First-principles data

When ZrTiO4 (zirconium titanate) (Cmmm) is calculated with LDA, the average volume per atom is 11.2 Å^3/atom. In the lab, unstrained Si3N4 (P63/m) shows a volume of 10.40 Å³/atom (295 K, diffraction). When spinel trisilicon tetranitride (+1.6% biaxial strain in the (110) plane) is calculated with GFN1-xTB (tight binding), the average volume per atom is 9.2 Å^3/atom. In the lab, unstrained TiH2 (Fm-3m) shows a volume of 7.25 Å³/atom (diffraction). We ran PET-MAD-S 1.6 (machine-learned potential) on cubic titanium(II) hydride (-1.2% uniaxial strain along [111]) and found that its average volume per atom is 7.2 Å^3/atom. When LaPd2As2 (I4/mmm) is calculated with vdW-DF, the average volume per atom is 21.4 Å^3/atom. When Ba2CaAs2 (Cmc21) (+1.2% biaxial strain in the (001) plane) is calculated with PET-MAD-S 1.6 (machine-learned potential), the average volume per atom is 36.5 Å^3/atom. Measurements on Co2MnSi (Fm-3m) find a volume of 11.09 Å³/atom (diffraction). When L21 Co2MnSi is calculated with LDA, the average volume per atom is 10.5 Å^3/atom. We ran LDA on BaCuP (P63/mmc) (-0.5% uniaxial strain along [0001]) and found that its average volume per atom is 22.0 Å^3/atom. We ran r²SCAN on InBAsP (R3m) and found that its average volume per atom is 19.4 Å^3/atom. When Co3Ni2Si10 (C2/m) (+1% uniaxial strain along [001]) is calculated with GGA-PBE, the average volume per atom is 13.1 Å^3/atom. We ran GGA-PBE on BaSnO2S (P4/mmm) and found that its average volume per atom is 18.5 Å^3/atom. As measured, InP (F-43m) has a volume of 25.41 Å³/atom (diffraction). When zincblende indium monophosphide (F-43m) is calculated with PBE+D3(BJ), the average volume per atom is 25.6 Å^3/atom. We ran r²SCAN on PbCaZr2O6 (I-42m) and found that its average volume per atom is 13.6 Å^3/atom. When LiLaTi2O6 (I-42m) is calculated with r²SCAN, the average volume per atom is 11.3 Å^3/atom. When SnSi3 (C2) is calculated with MACE-MPA-0 (machine-learned potential), the average volume per atom is 21.5 Å^3/atom. We ran PET-OMAD-S+D3(BJ) (machine-learned potential) on GaB7N8 (Imm2) and found that its average volume per atom is 9.8 Å^3/atom. When Ni3Si (Pm-3m) is calculated with vdW-DF-C09, the average volume per atom is 10.4 Å^3/atom.